{"formula": "monoclinic CuLiO", "sg": "C2/c", "case": "P = 2.5 GPa", "xc": "DFT (r2SCAN)", "mean atomic volume [A^3/atom]": 11, "experiment": "CuLiO (I4/mmm) at ambient pressure: volume = 11.50 Å³/atom (diffraction)"}
{"formula": "cubic KCrF3 (potassium trifluorochromate(II))", "sg": "Pm-3m", "case": "P = 6 GPa", "xc": "SevenNet-0 (machine-learned potential)", "mean atomic volume [A^3/atom]": 14, "experiment": "KCrF3 (I4/mcm) at ambient pressure: volume = 14.69 Å³/atom (diffraction)"}
{"formula": "NbTi3O8", "sg": "C2/m", "case": "+2.4% biaxial strain in the (001) plane", "xc": "DFT (r2SCAN)", "largest single-site spin moment (m_max) [μB]": 0.269}
{"formula": "rutile tin(IV) oxide", "xc": "DFT-LDA", "incompressibility [GPa]": 194, "experiment": "bulk modulus = 200 GPa (cassiterite, isothermal)"}
{"formula": "rhombohedral elemental antimony", "sg": "R-3m", "case": "(0001) biaxial strain, ε = +2%", "xc": "DFT (PBEsol)", "mean atomic volume [A^3/atom]": 30, "experiment": "unstrained Sb (R-3m): volume = 30.20 Å³/atom (diffraction)"}
{"formula": "ReNbTe4", "sg": "P-6m2", "case": "at 4 GPa", "xc": "rev-vdW-DF2", "mean atomic volume [A^3/atom]": 24}
{"formula": "trigonal BiNaSeTe", "sg": "P3m1", "xc": "HSE06@PBE", "computed bandgap energy [eV]": 1.7}
{"formula": "CuPt-type GaAs0.5Sb0.5", "xc": "PBE+D3(BJ)", "formation enthalpy [eV per atom]": -0.2}